Simulation summary

crystal, space group, case, functional, remark, result, lab value
SnAgAu4, Cmmm, -, HISS, "doubtful: the k-mesh, or the interpolation on it, may be too coarse", density of states within about 0.2 eV of the Fermi energy 0.220 states/eV per atom, -
Al5Ti4Pt, P4/m, uniaxially strained by +2.4% along [001], LDA (VWN), -, density of states within about 0.2 eV of the Fermi energy 0.623 states/eV per atom, -
PbHg2SSe2, P3m1, -, r2SCAN, -, density of states within about 0.2 eV of the Fermi energy 0.148 states/eV per atom, -
LaCoIr, Imma, at 5 GPa, PBEsol, -, density of states within about 0.2 eV of the Fermi energy 1.027 states/eV per atom, -
cubic LaTiO3, Pm-3m, -, SCAN, -, density of states within about 0.2 eV of the Fermi energy 0.411 states/eV per atom, -
SrAgSn, P-62m, -, HSE12s, -, density of states within about 0.2 eV of the Fermi energy 0.383 states/eV per atom, -
PbTe, Pm-3m, at 3 GPa, BEEF-vdW, -, density of states within about 0.2 eV of the Fermi energy 0.617 states/eV per atom; mean Fermi speed 6.057 10⁵ m/s, -
InBiS2, R-3m, -, AM05, -, density of states within about 0.2 eV of the Fermi energy 0.139 states/eV per atom, -
CoMnSi, I4mm, -, WC, -, density of states within about 0.2 eV of the Fermi energy 0.625 states/eV per atom; mean Fermi speed 2.867 10⁵ m/s; spin polarization P close to the Fermi level 60.59 %; largest atomic spin magnetic moment 1.802 Bohr magnetons, "CoMnSi (Pnma): ordered moment = 2.2 μB (for Mn, roughly, in the non-collinear state)"
Mo3WTa, Cm, (001) plane strained biaxially by -3.6%, r2SCAN, -, density of states within about 0.2 eV of the Fermi energy 0.444 states/eV per atom; strain energy 52.77 meV atom⁻¹; half-trace of the in-plane stress tensor (compression negative) -14.33 GPa, -
VNb6Au, Amm2, -, r2SCAN, -, density of states within about 0.2 eV of the Fermi energy 0.828 states/eV per atom, -
InPt4Ce, F-43m, (001) plane strained biaxially by -1%, r²SCAN+SOC, "doubtful: the average over energy may be far from the value at the Fermi level itself, and can even change the other way", density of states within about 0.2 eV of the Fermi energy 0.813 states/eV per atom, -
Al6Co2Nb, Fmmm, cell parameters taken from NbRu2Al6, PBEsol, -, density of states within about 0.2 eV of the Fermi energy 0.770 states/eV per atom, -
FeAuBi4, P2/m, on the lattice of FeAuSb4, HSE06, -, density of states within about 0.2 eV of the Fermi energy 0.241 states/eV per atom, -
Al5CuIrNb, P3m1, -, LDA, -, density of states within about 0.2 eV of the Fermi energy 0.464 states/eV per atom, -
SnZrSe2Te2, P-3m1, (0001) plane strained biaxially by -3%, HSE06+D3(BJ), -, density of states within about 0.2 eV of the Fermi energy 0.209 states/eV per atom, -
Hf3PbO, Cmcm, -3% biaxial strain in the (010) plane, v2-sregTM, -, density of states within about 0.2 eV of the Fermi energy 0.523 states/eV per atom, -
Al3CuCo2, P4/mmm, (100) plane strained biaxially by +1.5%, r²SCAN+rVV10, -, density of states within about 0.2 eV of the Fermi energy 0.383 states/eV per atom; strain energy 4.780 meV atom⁻¹; half-trace of the in-plane stress tensor (compression negative) 4.330 GPa, -
Pd5MnAl4, P4/mmm, -, MS-B86bl, not the ground state; doubtful, density of states within about 0.2 eV of the Fermi energy 0.376 states/eV per atom, -
Y2AsBi, P4/mmm, -, MS1, -, density of states within about 0.2 eV of the Fermi energy 0.097 states/eV per atom, -
Nb4Zn3, P6/mmm, -, HSE06, doubtful, density of states within about 0.2 eV of the Fermi energy 0.337 states/eV per atom, -
SnIrS4, P2/m, -, LDA, -, density of states within about 0.2 eV of the Fermi energy 0.471 states/eV per atom, -
Ba3SiBr2, Immm, cell parameters taken from Ba3SiCl2, PBEsol, -, density of states within about 0.2 eV of the Fermi energy 0.436 states/eV per atom, -
Si5C2Ge3, R3m, -, r2SCAN, -, density of states within about 0.2 eV of the Fermi energy 0.108 states/eV per atom, -